First-principles data

tetragonal Sr₂TiGeO₆ (No. 123); DFT-r2SCAN; atomic volume: 11.4 Å^3/atom
tetragonal Ca₃Sc₅Al₄ (No. 123); DFT-PBEsol; atomic volume: 23.8 Å^3/atom
cubic KPt₂ (No. 227); DFT-PBE; atomic volume: 20.0 Å^3/atom
rhombohedral DyBiO₃ (No. 161); DFT-r2SCAN; atomic volume: 15.8 Å^3/atom
tetragonal KN₃; DFT-r2SCAN; atomic volume: 16.3 Å^3/atom; vs experiment: volume = 16.62 Å³/atom (diffraction)
trigonal NiHfSe₂ (No. 156); DFT-r2SCAN; atomic volume: 22.5 Å^3/atom
cubic LiMgAgSn (No. 216); DFT-r2SCAN; atomic volume: 19.2 Å^3/atom
tetragonal ScPtZn (No. 107); DFT-r2SCAN; atomic volume: 16.6 Å^3/atom
orthorhombic RbAuS (No. 63); DFT-HSE06; atomic volume: 31.8 Å^3/atom; vs experiment: volume = 29.63 Å³/atom (diffraction)
tetragonal VGa₃ (No. 139); DFT-r2SCAN; atomic volume: 14.4 Å^3/atom
KNi2S3 (Cmcm); DFT-r2SCAN; atomic volume: 21.1 Å^3/atom
cubic Ni₂CuBe (No. 225); DFT-r2SCAN; atomic volume: 9.9 Å^3/atom
hexagonal HfAuAl (No. 194); r²SCAN+rVV10; atomic volume: 17.7 Å^3/atom
orthorhombic YPaIr₂Ge₄ (No. 71); DFT-PBEsol; atomic volume: 18.8 Å^3/atom
delafossite YCuO₂ (No. 166); DFT-r2SCAN; atomic volume: 15.3 Å^3/atom
cubic ThRhH₃ (No. 221); DFT-r2SCAN; atomic volume: 10.6 Å^3/atom
orthorhombic RbBrCl₂ (No. 62); r²SCAN+rVV10; atomic volume: 30.1 Å^3/atom
orthorhombic Ag₅SbS₄ (No. 36); DFT-HSE06; atomic volume: 22.0 Å^3/atom; vs experiment: volume = 21.06 Å³/atom (diffraction)
tetragonal Tl₄BaS₃ (No. 140); DFT-r2SCAN; atomic volume: 28.7 Å^3/atom
cubic Co₂MnSn (No. 225); DFT-r2SCAN; atomic volume: 13.2 Å^3/atom; vs experiment: volume = 13.57 Å³/atom (diffraction)
trigonal Ti₂Hg₅C (No. 164); DFT-r2SCAN; atomic volume: 19.0 Å^3/atom
Sc2MoC2N (P63/mmc); DFT-PBEsol; atomic volume: 10.9 Å^3/atom
monoclinic Hg₅H₂ClF₂ (No. 12); r²SCAN+rVV10; atomic volume: 22.6 Å^3/atom
hexagonal Mg₂HgZn₃ (No. 194); DFT-r2SCAN; atomic volume: 17.4 Å^3/atom